DFT results

In the lab, CrGeTe3 (R-3) shows an ordered moment of 3 μB (layered van der Waals crystal, ferromagnetic, single crystal, for Cr, 10 K, magnetization). r2SCAN+rVV10 gives CrGeTe3 (space group No. 148) a Cr local moment of 3.20 μB, a Ge local moment of 0.03 μB and a Te local moment of -0.09 μB.

DFT (r2SCAN) predicts that Cs2AmNb2O7 (space group No. 63) has a net magnetic moment μ of 0.0 μ_B/atom.

r2SCAN+rVV10 gives VRuBi (space group No. 129) a λ at the reflectance dip of 670 nm and a R_min at the reflectivity dip of 54 %.

DFT (r2SCAN) predicts that MnFe (space group No. 12) has a Bader volume averaged over Mn sites of 12.6 Å3 and a Bader volume averaged over Fe sites of 13.4 Å3.